lanthanum scandium sulfide (LaScS2) [R3m, rhombohedral]; DFT-r2SCAN (remark: doubtful); average band velocity magnitude at E_F 3.474 10⁵ m/s
Ag3Y6Al2In intermetallic [Immm, orthorhombic]; vdW-DF2; mean density of states in a window of roughly ±0.4 eV centred on E_F 0.810 states/eV per atom
Y2SbTe [R-3m, rhombohedral]; DFT-HSE06; calculated electronic band gap 0.00 eV
MgAuZn2Se4 [I-42m], -1.2% biaxial strain in the (001) plane; r2SCAN+SOC; volume 24.0 Å³ per atom
aluminum nitride (AlN) [F-43m, cubic], pressure: 1.5 GPa; DFT-r2SCAN; volume 10.3 Å³ per atom [experiment: AlN (P63mc) at ambient pressure: volume = 10.43 Å³/atom (diffraction)]
scandium indium aluminum nitride (Sc3InAl2N6) [P-3m1, trigonal]; PET-OMAD-S (machine-learned potential); bulk modulus 217 GPa
In5AlP4As2 [P3m1, trigonal]; PET-MAD-S 1.6 (machine-learned potential); G_VRH 29.17 GPa; polycrystalline Young's modulus (Hill) 75.09 GPa; C11 97.42 GPa; C12 40.59 GPa; C13 28.83 GPa; C33 140.8 GPa
Hf2VPd2 intermetallic [I4/mmm, tetragonal]; PBEsol+DMFT; largest paramagnetic-state d-shell local moment at long times 2.584 μB; max. d-shell μ_inst 2.925 μB